Computed values

We ran GGA-PBE on the (010) surface of In3PSb2 in Imm2 (13.4 Å film) and found that its calculated min. direct gap is 0.392 eV.

When ordered PbSe0.8Te0.2(100) surface in C2/m (slab thickness = 12.6 Å) is calculated with GGA-PBEsol, the calculated min. direct gap is 0.648 eV.

When zinc(II) selenide(110) surface (slab thickness = 8.0 Å) is calculated with GGA-PBEsol, the calculated min. direct gap is 1.910 eV. In the lab, bulk ZnSe (F-43m) shows a band gap of 2.58 eV (298 K, direct).

We ran rSCAN on ordered Hg0.5Zn0.5Se0.5Te0.5(11-20) surface in R3m (slab thickness = 6.5 Å) and found that its calculated min. direct gap is 1.328 eV.

We ran GGA-PBE on alpha-PbO2-type germania in Pbcn and found that its calculated min. direct gap is 1.749 eV. When GeO2 (rutile, P42/mnm) is measured, the band gap is 4.6 eV.

When yttrium niobate(001) surface in P2/c (slab thickness = 5.3 Å) is calculated with SCAN, the calculated min. direct gap is 4.580 eV. Measurements on bulk YNbO4 (C2/c) find an optical gap of 4.1 eV (absorbance spectrum).

We ran PBEsol+D3 on lithium aluminum disulfide(11-20) surface in P3m1 (slab thickness = 5.6 Å) and found that its calculated min. direct gap is 2.855 eV.

When LiAlO2 in P41212 is calculated with PBEsol+D3, the calculated min. direct gap is 4.513 eV.

When a 2D form of BiSbSeTe2 in C2/m (1 monolayer) is calculated with PBE+D3(BJ), the calculated min. direct gap is 1.088 eV.

We ran DFT-LDA on Bi2Ge2Se5 in P-3m1 and found that its calculated min. direct gap is 0.327 eV.

We ran PBE0@PBE on CaCdF4(100) surface in Pmmn (slab thickness = 5.8 Å) and found that its calculated min. direct gap is 6.500 eV.

When BiInSe3 in C2/m is calculated with HSE06@PBE, the calculated min. direct gap is 0.754 eV.

We ran LAK on ordered PbS0.5Se0.5(11-20) surface in R-3m (slab thickness = 8.5 Å) and found that its calculated min. direct gap is 1.667 eV. In experiments on bulk PbS0.5Se0.5 (alloy, Fm-3m), the band gap is 0.33 eV (300 K).

We ran PBE0@PBE on a sheet of α-GeSe in Pnma (1 layer) and found that its calculated min. direct gap is 2.246 eV. As measured, GeSe (Pnma) has a smallest direct gap of 1.52 eV (nanostructure, 4 layers, diffuse reflectance).

When Cs2LiS4V(100) surface in Fddd (slab thickness = 7.3 Å) is calculated with HSEsol (remark: doubtful: the gap is so narrow that the bands may be crossed or inverted), the calculated min. direct gap is 0.137 eV.

We ran PBE0@PBE on Al2GeO7Si(010) surface in Cm (slab thickness = 3.9 Å) (remark: doubtful: the cell's symmetry or starting geometry may have kept it from a lower structure) and found that its calculated min. direct gap is 3.766 eV.

When a 2D form of SSeW in P-3m1 (1 monolayer) is calculated with DFT-LDA, the calculated min. direct gap is 1.796 eV. Experiment gives SSeW (alloy, P63/mmc) an optical gap of 1.77 eV (1 layer, micro-photoluminescence peak).

We ran HSE on cubic boron phosphide(110) surface (slab thickness = 6.4 Å) and found that its calculated min. direct gap is 2.281 eV. In experiments on BP (F-43m), the smallest direct gap is 4.25 eV (film, photo- and electroreflectance).

We ran HSE06@PBE on a 2D form of SSe5Sn3 in R3 (2-layer) and found that its calculated min. direct gap is 1.525 eV. Experiment gives bulk SSe5Sn3 (alloy, P-3m1) an optical gap of 1.41 eV (300 K, piezoreflectance).

We ran HSE06@PBE on beta-NaFeO2-type zinc germanium nitride(100) surface (slab thickness = 5.4 Å) and found that its calculated min. direct gap is 2.911 eV. Experimentally, bulk ZnGeN2 (orthorhombic, Pna21) has a band gap of 3.3 eV.

We ran HSE on tetragonal zirconium dioxide(101) surface (slab thickness = 11.8 Å) and found that its calculated min. direct gap is 5.411 eV. Experiment gives ZrO2 (tetragonal, P42/nmc) a smallest direct gap of 5.87 eV (film, nanostructure, 5 nm layers in Al2O3 nanolaminate, Al2O3 absorption subtracted, optical transmission and reflection).

When GaO3Sc in C2/m is calculated with GGA-PBEsol, the calculated min. direct gap is 3.434 eV.

When cubic stannic oxide in Pa-3 is calculated with HSE06@PBE, the calculated min. direct gap is 2.621 eV. When SnO2 (tetragonal, P42/mnm) is measured, the band gap is 3.6 eV.

When a 2D form of ordered GeSe0.5S0.5 in Pmc2_1 (1 monolayer) is calculated with HSE06@PBE, the calculated min. direct gap is 1.941 eV. When bulk GeSe0.5S0.5 (alloy, Pnma) is measured, the smallest direct gap is 1.38 eV (polarised absorption and photoreflectance).